[DFT (r2SCAN)] simple hexagonal Si (P6/mmm), relaxed from P6/mmm: V/N = 15.0 Å³ per atom; vs measured: Si (Fd-3m): volume 20.02 Å³/atom (diffraction)